Formula; Space group; System; Method; Remark; Result; lab value
C6H16Al2Cl4N2; P-1, No. 2; [010] axis strained by +1%, remaining dimensions unchanged; HSE06+D3; -; "mean distance to the nearest neighbour 1.309 Å; shortest distance from Cl to its first shell of neighbours 2.113 Å; longest distance from Cl to its first shell of neighbours 2.114 Å"; -
Pb3Si; Pmma, No. 51; -; r2SCAN+rVV10; -; density of states within about 0.2 eV of the Fermi level 0.233 states/eV per atom; -
Bi2CN2O2; P-3m1, No. 164; -; PBEsol; -; volume 15 Å³/atom; -
MgPd4Cu4; I4/mmm, No. 139; -; PBEsol; -; energy of formation -0.2 eV/atom; -
Y4SnGeSe2; P2/m, No. 10; -; PBEsol; -; "reflectance at 589 nm 42.22 %; refractive index at 589 nm 2.930; refractive index at 193 nm 1.657; extinction coefficient at 193 nm 2.053"; -
Y5Se7; C2/m, No. 12; -; r2SCAN+D3(BJ); doubtful: it includes the strain energy of another functional's geometry; energy of formation -2.2 eV/atom; -
silver(I) tricyanomethanide; Ima2, No. 46; under biaxial strain of +0.8% in the (010) plane; TASK; -; computed band gap 4.2 eV; -
Mg4SnSe2Te3; R3m, No. 160; -; HSE06; -; computed band gap 0.4 eV; -
rhombohedral Ba2BiTaO6; -; uniaxial strain ∥ [11-20]: -1.6%; HSE06@PBE; doubtful: the cells may differ in a second way, such as a distortion that only some of them made, so their differences needn't come from the stated change; computed band gap 3.5 eV; Ba2BiTaO6 (R-3): band gap = 3.2 eV (film, 40 nm, optical absorption)
Ge3Si3N8; R3, No. 146; -; PET-MAD-S 1.6+D3(BJ) (machine-learned potential); without LO-TO splitting; top optical phonon 927 cm-1; -
SrPdBr6; R-3, No. 148; uniaxial strain ∥ [1-100]: -1%; LDA; -; "energy relative to the unstrained cell 0.195 meV/atom; uniaxial stress, positive in tension -0.221 GPa"; -
Cs2MnI6; Fm-3m, No. 225; -; PBEsol; -; "Poisson's ratio (Hill average) 0.304; longitudinal speed of sound in a polycrystal 1.915 km/s; transverse speed of sound in a polycrystal 1.017 km/s; elastic Debye temperature 99.83 K"; -
B2 MnPd; Pm-3m; -1.2% biaxial strain in the (001) plane; WC; not the ground state; net moment 2.2 μB/atom; -
Zr2AuIn3; R-3m, No. 166; keeping the Zr2AuAl3 lattice; SOGGA11; -; "reflectance at 589 nm 46.89 %; refractive index at 589 nm 3.033; extinction coefficient at 589 nm 2.565; refractive index at 193 nm 1.352; extinction coefficient at 193 nm 2.725"; -
BaNiCu2; R-3m, No. 166; -; HSE06; without LO-TO splitting; top optical phonon 212 cm-1; -
Lu3HfZn2Al6; R3m, No. 160; -; r2SCAN; -; density of states within about 0.4 eV of the Fermi level 0.535 states/eV per atom; -